crystal & symmetry & case & method & remark & maximum zone-center phonon frequency (no LO-TO splitting) [cm^-1] & observed \\
\hline
tetragonal CaPtTe & I4$_1$md, No. 109 & - & DFT-PBEsol & without LO-TO splitting & 199 & - \\
triclinic Sr$_4$HfGe$_3$O$_{12}$ & P$\bar{1}$, No. 2 & - & MACE-MPA-0 (machine-learned potential) & without LO-TO splitting & 799 & - \\
Ta2Pt3 & I4/mmm & - & PET-OMat-S (machine-learned potential) & without LO-TO splitting & 173 & - \\
rhombohedral Ga$_5$N$_3$As$_2$ & R3m, No. 160 & external pressure of 2.5 GPa & MACE-MPA-0 (machine-learned potential) & without LO-TO splitting & 594 & - \\
rhombohedral KNa$_2$Au$_3$P$_2$ & R$\bar{3}$m, No. 166 & - & DFT-r2SCAN & without LO-TO splitting & 358 & - \\
orthorhombic KH$_2$I & Pmmn, No. 59 & - & BEEF-vdW & doubtful: it relaxed to a cell whose proportions differ from the given one's by over 8%; without LO-TO splitting & 4424 & - \\
orthorhombic BFCl$_2$ & Cmcm, No. 63 & external pressure of 6 GPa & rVV10 & without LO-TO splitting & 1203 & - \\
orthorhombic SiSe2 & Ibam & at 2 GPa & rev-vdW-DF2 & without LO-TO splitting & 488 & SiSe2 (bulk chain structure of edge-sharing tetrahedra, Ibam) at ambient pressure: highest zone-centre phonon = 515 cm⁻¹ (Raman) \\
tetragonal ZnGa$_2$HfN$_4$ & I$\bar{4}$2m, No. 121 & - & DFT-r2SCAN & without LO-TO splitting & 741 & - \\
cubic LiTiRuAs & F$\bar{4}$3m, No. 216 & - & DFT-PBEsol & without LO-TO splitting & 431 & - \\
Sc5SbBi4 & Immm & - & DFT-r2SCAN & without LO-TO splitting & 210 & - \\
monoclinic In$_3$GaAlP$_5$ & Cm, No. 8 & - & DFT-r2SCAN & without LO-TO splitting & 425 & - \\
full-Heusler Fe$_2$GaV & - & - & DFT-r2SCAN & without LO-TO splitting & 316 & - \\
rhombohedral BaIn$_2$P$_2$ & R$\bar{3}$m, No. 166 & - & PET-OMAD-S (machine-learned potential) & without LO-TO splitting & 257 & - \\
cesium hexachloroplatinate & Fm-3m & - & DFT-PBEsol & without LO-TO splitting & 334 & highest zone-centre phonon = 338.9 cm⁻¹ (low-temperature Raman) \\
C49-titanium disilicide & - & - & SevenNet-0 (machine-learned potential) & without LO-TO splitting & 343 & - \\
tetragonal Au$_3$AgBi$_2$ & I4/mmm, No. 139 & - & DFT-r2SCAN & without LO-TO splitting & 127 & - \\
tetragonal LaIrAs & I4$_1$md, No. 109 & -2% biaxial strain parallel to (100) & PET-MAD-S 1.6 (machine-learned potential) & without LO-TO splitting & 253 & - \\
PtTiCu2 & Cmmm & - & DFT-HSE06 & without LO-TO splitting & 242 & - \\
tetragonal TaNb$_2$Mo$_2$Rh & I4mm, No. 107 & external pressure of 4 GPa & DFT-r2SCAN & without LO-TO splitting & 270 & - \\
trigonal MgPb$_3$Sn$_2$Se$_6$ & P3m1, No. 156 & - & PET-OMAD-S (machine-learned potential) & without LO-TO splitting & 229 & - \\
rhombohedral CaCdO$_2$ & R$\bar{3}$m, No. 166 & - & PET-OMAD-S (machine-learned potential) & without LO-TO splitting & 442 & - \\
LaSc2F3At6 & Cm & - & HSE06+D3(BJ) & without LO-TO splitting & 299 & - \\
monoclinic Cu$_3$AgIn & Cm, No. 8 & external pressure of 10 GPa & PET-OMAD-S (machine-learned potential) & doubtful: it relaxed to a cell whose proportions differ from the given one's by over 8%; without LO-TO splitting & 227 & - \\
orthorhombic Ag$_3$TaSe$_2$Te$_2$ & Cmm2, No. 35 & - & DFT-PBEsol & without LO-TO splitting & 252 & - \\
trigonal InAl$_3$SbAs$_3$ & P3m1, No. 156 & +3% biaxial strain parallel to (10$\bar{1}$0) & DFT-r2SCAN & without LO-TO splitting & 352 & - \\
monoclinic Lu$_2$Ga$_2$P$_2$SbAs & P2, No. 3 & lattice fixed to that of In$_2$Ga$_2$P$_2$SbAs & DFT-PBEsol & without LO-TO splitting & 345 & - \\
Tl2LiIrCl6 & I4/m & - & PET-MAD-S 1.6 (machine-learned potential) & without LO-TO splitting & 329 & - \\
zinc silicate phase II & - & external pressure of 3 GPa & r2SCAN+D3(BJ)-ATM & without LO-TO splitting & 949 & - \\
monoclinic ordered In$_2$S$_{0.5}$Se$_{0.5}$ & C2/m, No. 12 & - & DFT-PBEsol & without LO-TO splitting & 183 & - \\
orthorhombic V$_5$Cu & Cmmm, No. 65 & - & DFT-r2SCAN & without LO-TO splitting & 297 & - \\
tetragonal ZrPtO$_4$ & I4$_1$md, No. 109 & - & WC & without LO-TO splitting & 759 & - \\